{"compound": "MgZnO2", "space_group": "P-4m2", "method": "optB88-vdW+U", "calculated width of the largest electronic gap close to E_F [eV]": 2.337, "calculated HOMO-LUMO gap [eV]": 2.337, "experiment": "MgZnO2 (alloy, P63mc): band gap = 4.5 eV (film)"}
{"compound": "WMo2S6", "system": "neutral missing S atom in a sheet, 36-atom cell", "method": "PBEsol", "calculated width of the largest electronic gap close to E_F [eV]": 1.188, "calculated HOMO-LUMO gap [eV]": 1.188}